Simulation summary

formula	symmetry	theory	volume [Å³/atom]	expt.
LaBaO2	R-3m	DFT-r2SCAN	22.2	-
MoCrGaTe4	R3m	r2SCAN+rVV10	25.8	-
Cu2Eu3Se4	C2/m	DFT-r2SCAN	24.0	-
MnFeP2O8	Pmc21	r2SCAN+U	11.4	-
Mo5O14Cl2	P21	r2SCAN+rVV10	14.9	-
zincblende ZnO	-	DFT-r2SCAN	11.8	ZnO (P63mc): volume 11.90 Å³/atom (298 K, diffraction)
Rh3GaFeCu3O9	P3m1	DFT-HSE06	11.4	-
Zr5GaBi	Pnma	DFT-r2SCAN	22.6	-
Zr3InN5	P-1	DFT-r2SCAN	13.6	-
AlPtSc2	Fm-3m	DFT-r2SCAN	18.5	-
InCoLaO5	Pmmm	r2SCAN+U	14.3	-
Ca3RuO5	P4/mbm	DFT-r2SCAN	12.9	-